Simulation summary

| Compound | Space group | System | Method | Remark | Resistivity at 300 K [μΩ cm] | expt. |
|---|---|---|---|---|---|---|
| AgCu3 | I4/mmm | - | PBEsol | - | 2.1 | - |
| CoPdO2 delafossite | - | at 7.5 GPa | PBEsol | - | 3.6 | CoPdO2 (delafossite 3R, R-3m): resistivity = 3.1 μΩ cm (in the basal plane, 295 K, four-wire transport on focused-ion-beam-patterned crystal) |
| In5RuLu | P4/mmm | - | r2SCAN | - | 21.1 | - |
| Cu2NiMo | P4mm | - | r2SCAN | - | 20.1 | - |
| V2Pd | Fmmm | - | r2SCAN | - | 33.3 | - |
| BaCo2GeP | I4mm | - | r2SCAN | - | 21.4 | - |
| cubic Al3Ti | - | - | r2SCAN | - | 10.8 | Al3Ti (phase not stated): resistivity = 16.5 μΩ cm (fused sample) |
| BaMg2Au | R3m | - | PBEsol | - | 31.4 | - |
| GaY2Ge | Amm2 | - | PBEsol | - | 35.5 | - |
| TiTaSi2As2 | P4mm | - | r2SCAN | - | 25.0 | - |
| Zr3C2 | R-3c | - | r2SCAN | - | 61.0 | - |
| Ag3Pt5 | R-3m | - | PBEsol | - | 7.1 | - |
| AlTi2N | P63/mmc | +3.38% shear strain between [0001] and [11-20] | r2SCAN | - | 19.3 | unstrained AlTi2N (MAX phase, P63/mmc): resistivity = 25 μΩ cm (300 K, residual resistivity ratio 8.5) |
| AlAgPdPt | P4mm | - | r2SCAN | - | 4.1 | - |
| NbIrGe | P-6m2 | - | r2SCAN | - | 24.3 | - |
| BaSrZn2SiSn | P3m1 | - | PBEsol | - | 69.2 | - |
| PdLaMgSi2 | I-4m2 | - | PBEsol | - | 15.7 | - |
| Zn2LiRu | Fm-3m | - | PBEsol | - | 9.8 | - |
| Zn2RhBa | R3m | - | PBEsol | - | 41.0 | - |
| TaNbInC | P-3m1 | - | r2SCAN | - | 24.8 | - |
| ZrW2N3 | R32 | on the lattice of TiW2N3 | r2SCAN | - | 28.4 | - |
| TiZrBSe | P-6m2 | - | r2SCAN | - | 33.5 | - |
| HfS | P63/mmc | - | PBEsol | doubtful: two programs disagree under PBEsol | 24.3 | - |
| CuTiGeSi | P4/nmm | - | PBEsol | - | 23.4 | - |
| Hf2InC MAX phase | P63/mmc | at 8 GPa | r2SCAN | - | 11.4 | Hf2InC (211 MAX phase, P63/mmc) at ambient pressure: resistivity = 55 μΩ cm (300 K) |
| Mo2PtAg | Pmm2 | - | PBEsol | - | 21.9 | - |
| Ir3V | Pm-3m | on the lattice of TiIr3 | r2SCAN | - | 13.2 | - |
| Al2Ir2La | I4/mmm | on the lattice of LaIr2Ga2 | PBEsol | - | 18.1 | - |
| SrIrZn | P-6m2 | - | PBEsol | - | 7.9 | - |
| AlB2-type MgB2 | - | - | PBEsol | - | 5.8 | resistivity = 14.4 μΩ cm (polycrystal, 300 K, fully dense, minor MgO, four-probe) |
| TaCaN2 | R-3m | - | PBEsol | - | 41.4 | - |
| GaZr2C | R-3m | - | r2SCAN | - | 22.7 | - |